We ran r2SCAN on NaTi2N3 in Cmcm and found that its E_hull is 73 meV per atom, its cohesion energy is 5.56 eV per atom and its ρ_calc is 3.65 g/cm³.

We ran r2SCAN+rVV10 on AlBa2Se5Y in P-1, no. 2 and found that its theoretical band-gap energy is 2.1 eV.

We ran r2SCAN on Mg2Na3NpS6 in C2/m, no. 12 and found that its spacing between the uppermost valence band and the next one of like spin is 0.16 eV.

We ran r2SCAN on Al2GePd8 in C2/m, no. 12 and found that its Pd 4d electron count per atom (filled states) is 9.4, its DOS-weighted average of E − EF over occupied Pd 4d states is -2.97 eV, its Al 3p electron count per atom (filled states) is 1.9, its DOS-weighted average of E − EF over occupied Al 3p states is -3.86 eV, its Ge 4s electron count per atom (filled states) is 1.4 and its DOS-weighted average of E − EF over occupied Ge 4s states is -9.38 eV.

We ran r2SCAN on AlC2Cr4Ge in P-6m2, no. 187 and found that its single-crystal elastic constant C11 is 304 GPa, its single-crystal elastic constant C12 is 89.2 GPa, its single-crystal elastic constant C13 is 90.5 GPa, its single-crystal elastic constant C33 is 324 GPa and its single-crystal elastic constant C44 is 117 GPa.

When NiSi2Yb in Cmcm, no. 63 is calculated with r2SCAN, the Yb 5d electron count per atom (filled states) is 2.2, the DOS-weighted average of E − EF over occupied Yb 5d states is -3.94 eV, the Yb 4f electron count per atom (filled states) is 13.6, the DOS-weighted average of E − EF over occupied Yb 4f states is -0.38 eV, the Ni 3d electron count per atom (filled states) is 8.9 and the DOS-weighted average of E − EF over occupied Ni 3d states is -2.66 eV.

When Rh2VW in P4/mmm, no. 123 is calculated with r2SCAN, the mean atomic volume is 14 Å3/atom.

When BaNbO2N in P4mm is calculated with HSE06, the theoretical minimum direct energy gap is 3.07 eV and the theoretical E_gap with SO coupling is 2.72 eV. Experimentally, BaNbO2N (Pm-3m) has a band gap of 2.0 eV (powder, diffuse reflectance).